Computed values

When Y<sub>6</sub>CN<sub>2</sub>O<sub>3</sub> (#12) is calculated with SevenNet-0 (machine-learned potential), the bulk modulus is 156 GPa.

When NiPd<sub>2</sub> (#139) (+2% uniaxial strain along [001]) is calculated with HSE06, the density of states within about 0.2 eV of the Fermi energy is 0.296 states/eV per atom, the spin polarization near E<sub>F</sub> is -32.80 %, the largest single-site spin moment (m<sub>max</sub>) is 1.366 μB, the E(ε) − E(0) is 2.034 meV atom⁻¹ and the uniaxial stress (tension positive) is 2.569 GPa.

We ran PBEsol+D3 on Cd<sub>2</sub>CaCs<sub>2</sub>Te<sub>4</sub> (#12) and found that its m<sub>e</sub>* is 0.20 m₀.

When Rb<sub>5</sub>HBr<sub>3</sub>F (#8) is calculated with SevenNet-l3i5 (machine-learned potential), the bulk modulus is 13 GPa.

We ran PBEsol on YKFr<sub>2</sub>I<sub>6</sub> (#225) and found that its E<sub>f</sub> is -1.6 eV per atom.

We ran rVV10 on SbBr<sub>3</sub> (#2) (at 2 GPa) and found that its a-axis lattice constant is 6.533 Å, its lattice parameter b is 6.833 Å, its lattice parameter c is 6.830 Å, its ρ<sub>calc</sub> is 4.843 g/cm³, its mean NN distance is 2.837 Å and its shortest Br nearest-neighbour distance is 2.833 Å. As measured, SbBr3 (alpha, P212121) at ambient pressure has a density of 4.36 g/cm³ (calculated from X-ray cell).

We ran optPBE-vdW on AlSiS (#12) and found that its max. Γ phonon freq. (computed cell) is 507.4 cm⁻¹.

When Sb<sub>2</sub>S<sub>2</sub>Se (#166) is calculated with r2SCAN+rVV10, the computed lowest direct band-gap energy E<sub>dir</sub> is 0.636 eV. As measured, Sb2S2Se (alloy, Pnma) has a band gap of 1.42 eV (film, optical transmission).